DFT results

| compound | symmetry | case | method | remark | result | lab value |
|---|---|---|---|---|---|---|
| KAlRu2O6 | Imm2 | -1% biaxial strain in the (001) plane | DFT-LDA | - | elastic strain energy 1.935 meV atom⁻¹; mean in-plane stress (negative in compression) -3.067 GPa | - |
| BiVSe4 | P-6m2 | - | PET-OMat-S (machine-learned potential) | doubtful: it includes the strain energy of another functional's geometry | formation energy from the elements -0.20 eV per atom | - |
| CsRbPtCl6 | F-43m | at p = 6 GPa | GGA-PBE | - | volume 23.9 Å3/atom | - |
| Pb3CdTe4 | R-3m | - | GGA-PBEsol | - | c33 65.40 GPa; c44 24.45 GPa; Poisson's ratio from the Hill-averaged bulk and shear moduli 0.322; polycrystalline longitudinal sound velocity 3.001 km s⁻¹; isotropic aggregate VS 1.538 km s⁻¹; Debye characteristic temperature from elastic data 162.1 K | - |
| hexagonal close-packed Re | - | under uniaxial strain of -1.6% in the [1-100] direction | GGA-PBE | doubtful | lowest optical-branch frequency at the BZ center (negative for an imaginary mode) 88.77 cm^-1 | - |
| ThFe4Al8 | I4/mmm | under uniaxial strain of +1.5% in the [110] direction | GGA-PBEsol | - | length of lattice vector a 8.756 angstrom; lattice constant c 4.979 angstrom; crystallographic density Dx 5.841 g/cc; average nearest-neighbor distance ⟨dNN⟩ 2.585 angstrom; minimum first-shell distance around Fe 2.489 angstrom; longest center-to-vertex distance in the Fe coordination polyhedron 2.673 angstrom | - |
| ordered Cd0.5Hg0.5Br2 | - | two-dimensional structure | rSCAN | doubtful: it includes the strain energy of another functional's geometry | formation energy from the elements -0.93 eV per atom | - |
| CaSn2ZnSe4 | P4mm | at p = 1 GPa | rev-vdW-DF2 | - | relative change in volume ΔV/V0 -2.805 % | - |
| RuIrCo2 | C2/m | under uniaxial strain of +0.8% in the [010] direction | PET-OMat-S (machine-learned potential) | - | volume 12.7 Å3/atom | - |
| Be3ZnO4 | I-42m | (001) plane strained biaxially by +1.5% | GGA-PBEsol | - | elastic strain energy 2.768 meV atom⁻¹; mean in-plane stress (negative in compression) 3.830 GPa | - |
| CaMgHf2P4 | P4/mmm | [110], [001] shear strain component = +6.75% | DFT-LDA | - | near-Fermi-level density of states (DOS, window half-width ≈ 0.2 eV) 0.233 states/eV per atom; elastic strain energy 11.77 meV atom⁻¹; tangential stress 3.143 GPa | - |
| Pd2Ni2GeSi3 | Pm | +3% biaxial strain in the (001) plane, other dimensions held | AM05 | - | near-Fermi-level density of states (DOS, window half-width ≈ 0.2 eV) 0.310 states/eV per atom; elastic strain energy 26.08 meV atom⁻¹; mean in-plane stress (negative in compression) 9.611 GPa | - |
| Mo2SeTe3 | P-6m2 | P3m1 order with 15% unlike pairs | PET-MAD-S 1.6 (machine-learned potential) | doubtful: it includes the strain energy of another functional's geometry | energy measured from that of the P-3m1 ordering with an unlike-pair fraction of 20% 4.374 meV atom⁻¹ | - |
| CaSn3O4 | - | sheet, +1% biaxial strain in its plane | PBEsol+D3(BJ) | doubtful | EA 2.60 eV | - |
| GaAs | - | +2% (110) biaxial strain, out-of-plane dimension fixed | PBE+D3 | without LO-TO splitting | highest Γ-point phonon frequency 248 cm^-1 | unstrained GaAs (F-43m): highest zone-centre phonon = 269 cm⁻¹ (far-infrared ellipsometry) |
| cubic CdF2 | - | - | HSE06@PBE | - | calculated smallest direct gap 5.490 eV | smallest direct gap = 8.4 eV |
| CoAu2Cu | C2/m | at p = 3 GPa | GGA-PBEsol | - | length of lattice vector a 8.607 angstrom; unit-cell parameter b 2.727 angstrom; lattice constant c 4.870 angstrom; crystallographic density Dx 15.23 g/cc; average nearest-neighbor distance ⟨dNN⟩ 2.643 angstrom; minimum first-shell distance around Co 2.646 angstrom | - |
| PbTiO2Te | I4mm | at 20 GPa | GGA-PBE | - | volume 15.3 Å3/atom | - |
| W2Mo2Se7Te | Pm | -0.75% biaxial strain in the (100) plane | rev-vdW-DF2 | - | directional harmonic mean hole mass ⟨1/mh*⟩⁻¹ 1.069 m0; elastic strain energy 1.616 meV atom⁻¹; mean in-plane stress (negative in compression) -1.561 GPa | - |
| rhombohedral BiFeO3 | R3c | at p = 3 GPa | PBEsol+U | - | calculated smallest direct gap 2.254 eV | - |
| δ′-NbN | P63/mmc | - | DFT-LDA | - | lowest optical-branch frequency at the BZ center (negative for an imaginary mode) 183.6 cm^-1 | - |
| PrCoMnSi2 | I-4m2 | - | SevenNet-0 (machine-learned potential) | - | volume 16.3 Å3/atom | - |
| HfSeTe | - | sheet | PET-OMat-S (machine-learned potential) | - | lowest optical-branch frequency at the BZ center (negative for an imaginary mode) 68.48 cm^-1 | - |
| trigonal Se | P3221 | - | GGA-PBEsol | - | calculated band-gap energy 0.38 eV | band gap = 1.8 eV (hexagonal selenium, quoted experimental value) |